Computed values

- open-framework Si (Si24) in Cmcm, +0.8% uniaxial strain along [010]: HSE06 calculated minimum vertical band gap 1.126 eV, E(ε) − E(0) 0.827 meV/atom, uniaxial stress (+ tensile, − compressive) 1.527 GPa [measured: unstrained Si (Cmcm): smallest direct gap 1.51 eV (single crystal, optical absorption)]